Simulation summary

europium silver silicide (EuAg$_2$Si$_2$) (I4/mmm) / DFT-r2SCAN / cell volume per atom 19 Å³/atom [observed: volume 19.37 Å³/atom (diffraction)]
filled skutterudite As12NdOs4 / DFT-r2SCAN / Drude plasma energy ħΩ_p 2.11 eV / rms Fermi velocity ⟨v_F²⟩^(1/2) 2.46 ×10⁵ m/s / ρλ 31.5 ×10⁻¹⁶ Ω m²
praseodymium titanium oxide (Pr$_2$TiO$_5$) (Pnma) / DFT-r2SCAN / electric field gradient V$_{zz}$ at Ti -5.37 ×10²¹ V/m² / asymmetry parameter η of the Ti EFG tensor 0.30 / Ti NQCC (absolute value) 32.1 MHz / maximum titanium nuclear quadrupole resonance (NQR) frequency 6.81 MHz
strontium gold germanide (SrAu$_6$Ge) (R-3m) / DFT-r2SCAN / single-crystal elastic constant C11 145 GPa / single-crystal elastic constant C12 85.5 GPa / single-crystal elastic constant C13 67.6 GPa / single-crystal elastic constant C33 112 GPa / single-crystal elastic constant C44 1.2 GPa / single-crystal elastic constant C14 -2.9 GPa
La3Pd3Pt (Imm2) / DFT-r2SCAN / single-crystal elastic constant C11 110 GPa / single-crystal elastic constant C12 65.9 GPa / single-crystal elastic constant C13 59.6 GPa / single-crystal elastic constant C22 111 GPa / single-crystal elastic constant C23 73.5 GPa / single-crystal elastic constant C33 102 GPa
ZrMnAl intermetallic (Amm2) / DFT-r2SCAN / Zr-4d N(E$_F$) per eV per Zr atom 0.76 / Mn-3d N(E$_F$) per eV per Mn atom 0.53 / Al-3p N(E$_F$) per eV per Al atom 0.21
SrMg$_3$Ga intermetallic (P2$_1$/m) / DFT-r2SCAN / Ga NQCC (absolute value) 11.9 MHz / maximum gallium nuclear quadrupole resonance (NQR) frequency 6.19 MHz
calcium magnesium oxide (Ca$_3$MgO$_4$) (Pmmm) / DFT-HSE06 / calculated bandgap energy 5.6 eV
Cu$_2$O$_3$H$_3$Cl (P2$_1$/m) / r²SCAN+rVV10 shifted to the HSE06 gap / refractive index (589 nm, 19° from c) 1.80 / n (λ = 589 nm, E at 22° to a) 1.86 / refractive index n along [010] at λ = 589 nm 1.89 [observed: refractive index 1.8 (at 589 nm, middle principal value)]
C$_{18}$H$_{38}$N$_4$O$_7$ (C2) / r²SCAN+rVV10 / Pugh ratio (K/G) 2.57 / longitudinal sound velocity v$_L$ 3.98 km s⁻¹ / v$_t$ 2.01 km s⁻¹ / average elastic wave velocity v$_m$ 2.26 km s⁻¹ / T$_{Debye}$ 334 K / minimum lattice contribution to the thermal conductivity 1.1 W/m·K
cerium thulium sulfide (CeTm$_3$S$_6$) (P2$_1$/m) / DFT-r2SCAN / net moment μ$_{net}$ not counting the thulium 4f electrons 0.00 μB per formula unit
dysprosium copper sulfide (DyCuS$_2$) (Pnma) / DFT-r2SCAN / Pugh ratio (K/G) 2.43 / longitudinal sound velocity v$_L$ 4.58 km s⁻¹ / v$_t$ 2.36 km s⁻¹ / average elastic wave velocity v$_m$ 2.64 km s⁻¹ / T$_{Debye}$ 287 K / minimum lattice contribution to the thermal conductivity 0.69 W/m·K